First-principles data

crystal	space group	case	functional	remark	result	observed
AlTaN2O	Cc	(010) surface, 9.2 Å film	B3LYP	-	calculated smallest direct gap 2.711 eV	-
TiFe	-	(110) surface slab, thickness ~12 Å, Zn replacing the outermost Fe atoms	PBEsol	-	nearest-neighbor distance averaged over all atoms 2.514 Å; thickness excluding van der Waals radii 11.93 Å; distance from a substituted site to the nearest host atom in the film 2.695 Å	-
WMoTe2Se2	-	freestanding sheet	PW91	-	E_vac − E_VBM 4.9 eV	-
HfTiGe2Te8	Cm	-	r2SCAN+rVV10	doubtful: the gap is so narrow that the bands may be inverted	conduction-band effective mass 0.44 m_e	-
tungsten disulfide	-	neutral S-on-W antisite defect in a sheet, supercell size: 36 atoms	HSEsol	-	calculated energy separation between the highest filled and lowest empty states 0.871 eV	-
D022 tantalum trialuminide	-	-	PBEsol	-	mean atomic volume 16 A^3/atom	volume 15.75 Å³/atom (293 K, diffraction)
Al3PAs2	Cc	(010) surface, 11.9 Å film	PBE	-	calculated electronic band gap 1.0 eV	-
WMoSSe3	P3m1	I substituting for Se (site 2 of 3), 1 in 12	optB88-vdW	doubtful: it includes the strain energy of another functional's geometry	energy of substitution 2.0 eV	-
nickel orthosilicate spinel	-	-	PBEsol	-	calculated density 5.384 g/cm³; nearest-neighbor distance averaged over all atoms 1.774 Å; lattice parameter along the a axis 8.025 Å; avg. distance from Si to its 4 NNs 1.664 Å	density 5.35 g/cm³ (spinel, 298 K, X-ray), a = 8.045 Å (spinel)
rhombohedral ZnFe7	R-3m	closely spaced impurity pair	AM05	doubtful: it includes the strain energy of another functional's geometry	energy change ΔE on forming the pair from isolated defects -0.039 eV	-
rhombohedral TaV2B6	R-3m	-	r2SCAN	-	bulk elastic modulus 299 GPa	-
(11-20)-oriented rhombohedral Ge3C surface	R3m	film 7.3 angstroms in thickness	r2SCAN	-	electron affinity χ 4.3 eV	-
(010)-oriented orthorhombic AuCuSn2 surface	Pnnm	film 10.9 angstroms in thickness	PBEsol	-	DOS within ~0.2 eV of E_F 0.427 states/eV per atom	-
α-SnO	P4/nmm	sheet, 4 layers	PBE+D3(BJ)	-	cleavage energy 0.6 J/m²	-
(111)-oriented bcc gold surface	-	film 12.4 angstroms in thickness	PBE+D3(BJ)	-	E_vac − E_F 4.9 eV	Au (Fm-3m): work function 5.3 eV (single crystal, (111) face)
monoclinic Hf3CN2	C2/c	O-on-N substitution (site 1 of 2), 1 out of 12	r2SCAN+D3(BJ)-ATM	-	DOS within ~0.4 eV of E_F 0.224 states/eV per atom	-
Bi2PV3C6	-	freestanding sheet	optB88-vdW	doubtful	electron affinity χ 5.5 eV	-
rhombohedral CsBe2BO3F2	R32	neutral B-site vacancy, supercell size: 36 atoms	PBE	-	total magnetic moment per cell 3 Bohr magnetons; largest on-site spin moment 0.708 Bohr magnetons	-
trigonal Ga2AlN3	P3m1	neutral Ga-site vacancy (site 1 of 2), relative to the pure elements, supercell of 24 atoms	SCAN	doubtful: it includes the strain energy of another functional's geometry	defect formation enthalpy ΔH_f 7.0 eV	-
hexagonal Ti4InAlC2	P-6m2	neutral Al-on-Ti antisite defect (site 1 of 2), supercell size: 32 atoms	RPBE	-	DOS within ~0.4 eV of E_F 0.392 states/eV per atom	-
W2CSi	P-6m2	-	PBE	-	DOS within ~0.4 eV of E_F 0.384 states/eV per atom	-
monoclinic Sn2SSe2Te	Pm	freestanding sheet, 2L	r2SCAN+D3(BJ)	doubtful	E_vac − E_VBM 5.7 eV	-
tetragonal ScAu2	I4/mmm	-	r2SCAN	-	DOS within ~0.2 eV of E_F 0.343 states/eV per atom; average band velocity magnitude at E_F 6.049 10⁵ m/s	-
NbWMo2S8	P-6m2	In substituting for Mo, 1 in 8	PBE+D3(BJ)	-	lattice parameter along the a axis 3.222 Å; length of lattice vector c 23.97 Å; average distance from the dopant site to its 6 nearest neighbors 2.548 Å; volume change per atom 1.705 %	-